Simulation summary

Cu2Ge2Te3 (space group R-3m) | DFT-r2SCAN | bulk modulus 58 GPa
(1 2 2)-oriented Cd3 Fe1 Se4 surface (space group Pmm2) | DFT-r2SCAN | surface energy 0.36 J m⁻²
Se11S (space group P2), temperature: 300 | Boltzmann equation in r2SCAN+rVV10 | BTE-calculated mean phonon thermal conductivity κph at room temperature using the r²SCAN functional 1.50 W/mK | κ_lat along the lowest-conductivity axis (T = 300 K, BTE, r²SCAN) 0.64 W/mK | r2SCAN Boltzmann-transport lattice thermal conductivity anisotropy (highest/lowest direction) at room temperature 4.96 | average relative linewidth ⟨Γ/ω⟩ at room temperature from the r2SCAN phonon Boltzmann equation 3.10 % | r2SCAN BTE coherent share of κ_lat at room temperature 12.00 %
Ca1 La2 O9 Ti2 Zn1 (space group P2_1/c), gap: HSE06, wavelength: 589, thickness: 500 | r2SCAN with independent particles and HSE06's gap | polarization anisotropy of the absorption onset 0.03 eV | linear absorption coefficient at a wavelength of 589 nm 0.00 per μm | theoretical maximum solar cell efficiency for a film 500 nm thick 0.0 % | electronic contribution to the relative permittivity at the independent-particle level 4.65 | Abbe's number 28.7
wurtzite ZnS (space group P6_3mc) | HSE06+D3 | atomic volume 19.2 Å^3/atom [lab value: volume = 19.81 Å³/atom (diffraction)]
Al4SiCN4 (space group Cmc21) | DFT-HSE06 | net magnetization 0.00 μ_B/atom
Ca2 Ga2 H1 Li1 N2 (space group I4/mmm) | DFT-r2SCAN | ρ 3.63 g/cm^3 | cohesive energy per atom 3.60 eV/atom | DOS(EF) 0.106 per eV per atom
ZrAsTe (space group Immm) | DFT-r2SCAN | net magnetization 0.00 μ_B/atom